DFT results

crystal, space group, case, experiment, method, result
rhombohedral Hf2BiNaO6, R3, uniaxial strain ∥ [11-20]: +1%, -, r2SCAN, "minimum optical phonon frequency ω_min at the Γ point (imaginary modes negative) 96.31 cm^-1; orientationally averaged electronic relative permittivity εr,∞ 4.609; n∞ (orientational average) 2.147"
rhombohedral Zn2Cd3S4Se, R3m, -, -, PBEsol, minimum optical phonon frequency ω_min at the Γ point (imaginary modes negative) 26.79 cm^-1
15R-zinc sulfide, -, uniaxial strain ∥ [1-100]: -1.5%, "unstrained ZnS (cubic, F-43m): refractive index 2.4 (at 632 nm, 298 K); unstrained ZnS (zincblende, F-43m): electronic permittivity 5", r2SCAN, "minimum optical phonon frequency ω_min at the Γ point (imaginary modes negative) 48.78 cm^-1; orientationally averaged electronic relative permittivity εr,∞ 5.397; n∞ (orientational average) 2.323"
trigonal magnesium antimonide, P-3m1, uniaxial strain ∥ [0001]: +0.5%, "Mg3Sb2 (P-3m1): thermal conductivity 1.4 W/(m K) (300 K, lattice part, p-type, approximate); unstrained Mg3Sb2 (P-3m1): thermal conductivity 1.55 W/(m K) (single crystal, in the basal plane, steady state below 300 K)", PBEsol, minimum optical phonon frequency ω_min at the Γ point (imaginary modes negative) 74.96 cm^-1; directionally averaged lattice thermal conductivity κL at 300 K 1.688 W/(m K); κ_lat ⊥ c at 300 K 1.566 W/(m K); lattice thermal conductivity (κxx + κyy + κzz)/3 at 300 K with one isotope per element 1.697 W/(m K)